compound	space group	functional	remark	calculated band gap [eV]	measured
Nb₃SnC₂	P6₃/mmc	r²SCAN	-	0.00	-
Hg₂SiTe₄	I-4	HSE	-	1.26	-
LiYbGaF6	P-31c	HSE	-	1.86	-
Sc₄GeAs₂S	P2/m	r²SCAN	-	0.00	-
Sr₃CrSbO₇	I4mm	GW (G0W0 from r2SCAN)	-	1.51	-
Ca3Pd2Zn7	R-3m	r²SCAN	-	0.00	-
Rb2NaUBr6	P21/c	HSE	-	3.11	-
Bi₃Mn₂Sb₃O₁₄	R-3m	HSE	-	2.67	-
PdTe	Imm2	HSE	-	0.00	PdTe (NiAs type, P63/mmc): band gap 0 eV (a metal, no gap)
K₃TlF₄	Amm2	HSE	-	4.68	-
Na₂FeS₂	Ibam	r²SCAN	-	1.28	-
Li₂PdRh₂O₆	C2/m	HSE	-	1.95	-
ordered Mg₀.₂₅Zn₀.₇₅O	Pmn2₁	HSE	-	3.21	Mg0.25Zn0.75O (alloy, wurtzite, P63mc): band gap 3.8 eV (film, 300 K, optical absorption)
ZrSnSe₃S	Pmn2₁	r2SCAN+rVV10	-	0.06	-
Rb3La2HoTe6	C2/m	HSE	4f levels left out	2.15	-
Eu₃RuO₇	Cmcm	HSE	-	2.38	-
TaCoRuSn	F-43m	HSE	-	0.88	-
LaBrClF	R3m	HSE	-	5.33	-
NaTiNbSe₄	Cm	HSE	-	0.30	-
C₁₆H₄N₄Cl₄	P-1	HSE	-	2.25	-
CsK₂SbS₄	I-42m	HSE	-	3.57	-
NbRhCuGa	F-43m	HSE	-	0.51	-
Rb₄SrF₆	R-3c	HSE	-	7.88	-
KNaAs₃	Fmmm	HSE	-	0.32	-